Computed values

We ran DFT (PBEsol) on MoFeIr2 (P4/mmm) and found that its volume is 13.3 Å³/atom.
When Cs2InF5 (P4/mmm) (biaxially strained by +0.75% in the (001) plane) is calculated with HSE06 hybrid DFT, the volume is 24.7 Å³/atom.
When Ca5Tl4Sn (P4/mmm) is calculated with HSE06 hybrid DFT, the volume is 29.3 Å³/atom.
When CsH3Cu2S2O10 (C2/m) is calculated with SevenNet-0 (machine-learned potential), the volume is 13.6 Å³/atom.
When TiMoCo3Al3 (P-4m2) is calculated with r2SCAN meta-GGA, the volume is 12.9 Å³/atom.
When Ti4NbMo5 (P4/mmm) is calculated with PET-OMat-S (machine-learned potential), the volume is 16.0 Å³/atom.
We ran MACE-MPA-0 (machine-learned potential) on SrPdAs2O6 (R3m) and found that its volume is 17.3 Å³/atom.
When Cd5HgS3Te3 (Cm) is calculated with DFT (PBEsol), the volume is 29.0 Å³/atom.
When PbO (Pm-3m) is calculated with optPBE-vdW, the volume is 16.7 Å³/atom. Experimentally, PbO (P4/nmm) has a volume of 19.84 Å³/atom (diffraction).
We ran HSE06 hybrid DFT on K3MnO4 (potassium hypomanganate) (I-42m) and found that its volume is 18.7 Å³/atom.
When wurtz-stannite Cu2CdSiS4 (biaxially strained by +0.75% in the (010) plane) is calculated with HSE06 hybrid DFT, the volume is 19.6 Å³/atom. In the lab, unstrained Cu2CdSiS4 (Pmn21) shows a volume of 19.24 Å³/atom (diffraction).
We ran MS0 on Ti2V2C3 (R3m) (under an applied pressure of 6 GPa) and found that its volume is 10.3 Å³/atom.
We ran DFT (PBEsol) on BaSnS3 (Cmcm) and found that its volume is 24.0 Å³/atom.
We ran SevenNet-0+D3(BJ) (machine-learned potential) on C52H32N6 (P-1) and found that its volume is 10.1 Å³/atom. In experiments on C52H32N6 (P-1), the volume is 10.63 Å³/atom (295 K, diffraction).
We ran r2SCAN meta-GGA on VMoNi8 (P4/m) (uniaxial [100] strain of -1.6%) and found that its volume is 11.0 Å³/atom.
We ran SOGGA11 on La3SnC2 (I4/mmm) and found that its volume is 24.3 Å³/atom.
When ZrSe3 (zirconium triselenide) (Cmcm) is calculated with rev-vdW-DF2, the volume is 24.1 Å³/atom. Measurements on ZrSe3 (P21/m) find a volume of 23.74 Å³/atom (diffraction).
We ran vdW-DF3-opt2 on MgPtNiIn (F-43m) and found that its volume is 15.7 Å³/atom.
When Ti3Pd5 (P4/mmm) is calculated with PET-OMAD-S (machine-learned potential), the volume is 15.0 Å³/atom.
We ran r2SCAN meta-GGA on GaB2As3 (P63mc) and found that its volume is 16.5 Å³/atom.
When C7H5P (Pc) is calculated with rVV10, the volume is 11.8 Å³/atom.
When GaAl4PAs4 (R3m) is calculated with r2SCAN meta-GGA, the volume is 22.3 Å³/atom.
We ran HSE06 hybrid DFT on Cu4LiAl (C2/m) (uniaxial [001] strain of -1%) and found that its volume is 12.5 Å³/atom.
When TaNb2Mo8 (C2/m) (biaxially strained by -1% in the (001) plane) is calculated with r2SCAN meta-GGA, the volume is 16.1 Å³/atom.
We ran r2SCAN meta-GGA on Zr3V2C3N2 (I4/mmm) and found that its volume is 11.2 Å³/atom.
We ran rVV10 on C34H42N6NiS4 (P-1) (at 1.5 GPa) (remark: doubtful: the cell isn't fully relaxed) and found that its volume is 9.0 Å³/atom. Measurements on C34H42N6NiS4 (P-1) at ambient pressure find a volume of 10.96 Å³/atom (296 K, diffraction).
We ran PET-MAD-S 1.6 (machine-learned potential) on Ag2InAsS4 (Fmm2) and found that its volume is 23.6 Å³/atom.
When MgMnSe2 (P4/mmm) is calculated with MS-B86bl (remark: not the ground state), the volume is 20.7 Å³/atom.
When Co4Ge (C2/c) (in the ferromagnetic phase) is calculated with DFT (PBEsol), the volume is 10.9 Å³/atom.
We ran MS1 on Al4As3Sb (P-4m2) and found that its volume is 24.8 Å³/atom.
We ran HSE06+D3(BJ) on SrBi4O6Br2 (I4/mmm) and found that its volume is 18.1 Å³/atom.
When Pt3Ni4Cu (I4/mmm) is calculated with PET-OMat-S (machine-learned potential), the volume is 12.9 Å³/atom.